| crystal | symmetry | system | lab value | theory | remark | result |
|---|---|---|---|---|---|---|
| Ag2Se (silver(I) selenide) | Pn-3m | - | - | DFT-r2SCAN | - | C11 41.24 GPa; C12 42.02 GPa; C44 -1.57 GPa |
| InGaAlSb3 | P3m1 | - | - | PET-OMat-S (machine-learned potential) | - | compression modulus 42 GPa |
| Pb3WO5BrCl | Cmcm | - | - | DFT-r2SCAN | - | calculated lowest direct bandgap 2.986 eV |
| Al2Ag3In3 | P-6m2 | at the lattice parameters of Mg2Ag3In3 | - | BLYP | - | mean density of states in a window of roughly ±0.2 eV centred on EF 0.411 states/eV per atom |
| Hf5SnN6 | C2/m | +2.4% biaxial strain in the (010) plane | - | DFT-PBEsol | - | maximum first-shell bond length around hafnium 2.365 Å; strain perpendicular to the (010) plane -1.627 % |
| ZrGeTe | P4/nmm | +1.2% uniaxial strain along [001] | - | r²SCAN+rVV10 | - | lowest optical-branch frequency at the BZ center (negative for an imaginary mode) 89.86 cm-1 |
| NaBiTi2O6 (NBT) | P4mm | - | Na0.5Bi0.5TiO3 (alloy, R3c): refractive index 2.346 (film, at 2066 nm, ellipsometry) | DFT (LDA) | - | lowest optical-branch frequency at the BZ center (negative for an imaginary mode) 51.51 cm-1; orientationally averaged electronic relative permittivity εr,∞ 6.131; zero-frequency electronic refractive index (directional average) 2.476; extraordinary minus ordinary refractive index -0.088 |
| NbMnIrNi | Pmm2 | +1% uniaxial strain along [100], other dimensions held | - | DFT-PBEsol | - | mean NN distance 2.582 Å; shortest Mn nearest-neighbour distance 2.610 Å; maximum first-shell bond length around manganese 2.757 Å |
| ordered PdGe0.25Si0.75 | Pmc21 | - | - | SevenNet-0 (machine-learned potential) | doubtful: it relaxed to a cell whose proportions differ from the given one's by over 8% | GH 27.10 GPa; Hill-averaged Young's modulus 76.01 GPa |
| Cr3Ge | Pm-3m | - | - | DFT-r2SCAN | - | mean density of states in a window of roughly ±0.2 eV centred on EF 1.113 states/eV per atom; mean Fermi speed 2.767 10⁵ m/s |
| Fe15Co | Pm-3m | -1% uniaxial strain along [001] | - | MEAM (force field) | - | mean atomic volume 11.7 Å^3/atom |
| body-centered tetragonal zinc(II) oxide | - | - | ZnO (zincite, P63mc): bulk modulus 141.1 GPa (adiabatic) | PET-OMat-S (machine-learned potential) | - | compression modulus 120 GPa |